We ran WC on zinc-blende BP (F-43m) and found that its hole effective mass (harmonic mean over directions) is 0.281 m0.
When antifluorite dirubidium sulfide (Fm-3m, no. 225) ((001) biaxial strain, ε = -1.6%) is calculated with PBE+D3(BJ), the cell volume per atom is 37.4 Å³/atom. Experimentally, unstrained Rb2S (Fm-3m) has a volume of 37.31 Å³/atom (diffraction).
We ran WC on cubic boron monoarsenide ((111) biaxial strain, ε = +1.2%) and found that its me* is 0.30 m0.
When TiWAl2 (P4/mmm, no. 123) is calculated with PBEsol, the calculated E_gap is 0.00 eV.